Simulation summary

Calculations on LaRhAl4 (Pmma) (no spin) with DFT (r2SCAN) yield a computed electronic band gap of 0.0 eV.

With DFT (r2SCAN), we obtain for CuCoMn2Sb2 (P-4m2) a computed electronic band gap of 0.0 eV.

With DFT (r2SCAN), we obtain for SrN2 (I4/mmm) a computed electronic band gap of 0.0 eV.

With DFT (r2SCAN), we obtain for NaSbO3 (Pnma) a computed electronic band gap of 2.1 eV. When NaSbO3 (ilmenite, R-3) is measured, the band gap is 3.6 eV.

Calculations on MgSO4 (I-4) with hybrid DFT (HSE06) yield a computed electronic band gap of 7.4 eV.

Calculations on MgCdS2 (F-43m) with DFT (r2SCAN) yield a computed electronic band gap of 2.5 eV.

Calculations on BaH2 (P42/mnm) with DD-r²SCANH with spin-orbit coupling yield a computed electronic band gap of 4.2 eV.

With hybrid DFT (HSE06), we obtain for BiLuSe3 (C2/m) a computed electronic band gap of 1.9 eV.

With hybrid DFT (HSE06), we obtain for KRbCl2 (R-3m) a computed electronic band gap of 6.5 eV.

Calculations on Hf3Ge2B4 (Cmmm) (NM calculation) with DFT (PBE) yield a computed electronic band gap of 0.0 eV.

With hybrid DFT (HSE06), we obtain for GeSe2O6 (P21/c) a computed electronic band gap of 5.8 eV. Measurements on it find a band gap of 5.27 eV (powder, optical diffuse reflectance).

Calculations on Sn4Pt (Ccce) with DFT (r2SCAN) yield a computed electronic band gap of 0.0 eV. When it is measured, the band gap is 0 eV (orthorhombic Sn4Pt type, metallic, no gap).

With r²SCAN+rVV10, we obtain for RuP3 (P-1) a computed electronic band gap of 0.9 eV.

Calculations on Al2PdY (Cmcm) with DFT (r2SCAN) yield a computed electronic band gap of 0.0 eV.

With hybrid DFT (HSE06), we obtain for K2GeH6 (Fm-3m) a computed electronic band gap of 1.9 eV.

Calculations on ThMgIn (P-62m) with DFT (r2SCAN) yield a computed electronic band gap of 0.0 eV.

With DFT (r2SCAN), we obtain for RhCs2H5 (P4/mmm) a computed electronic band gap of 0.9 eV.

Calculations on Pt3Li2S4 (Immm) with evGW0 yield a computed electronic band gap of 1.8 eV.

With hybrid DFT (HSE06), we obtain for HfSrO3 (Imma) a computed electronic band gap of 5.6 eV. As measured, HfSrO3 (cubic perovskite, Pm-3m) has a band gap of 6.1 eV.

Calculations on Au2TeS (Pmn21) with hybrid DFT (HSE06) yield a computed electronic band gap of 1.2 eV.

Calculations on Sn2KCl5 (I4/mcm) with HSE06+D3 yield a computed electronic band gap of 3.7 eV.

With hybrid DFT (HSE06), we obtain for Ag4K2S3 (C2/m) a computed electronic band gap of 0.9 eV.

Calculations on Nb3SeCl7 (P3m1) with hybrid DFT (HSE06) yield a computed electronic band gap of 1.7 eV.

With hybrid DFT (HSE06), we obtain for CsLuF4 (P-3m1) a computed electronic band gap of 8.8 eV.

Calculations on TcCaO3 (R-3c) with DFT (r2SCAN) yield a computed electronic band gap of 1.4 eV.

With hybrid DFT (HSE06), we obtain for WTa2SnS6 (P6322) a computed electronic band gap of 0.9 eV.

Calculations on Rh2YLi (Fm-3m) with DFT (PBE) yield a computed electronic band gap of 0.0 eV.

With DD-RSH-CAM with spin-orbit coupling, we obtain for Ag3NaS2 (Fd-3m) a computed electronic band gap of 2.3 eV.

Calculations on CrVO4-type TiPO4 (Cmcm) with hybrid DFT (HSE06) yield a computed electronic band gap of 3.1 eV.

Calculations on K2NaAlAs2 (Ibam) with GW (G0W0@r²SCAN) yield a computed electronic band gap of 2.3 eV.

With DFT (r2SCAN), we obtain for Mn2FeZn (I-4m2) a computed electronic band gap of 0.0 eV.

With DD-r²SCANH, we obtain for NaBF4 (I-42m) a computed electronic band gap of 15.3 eV.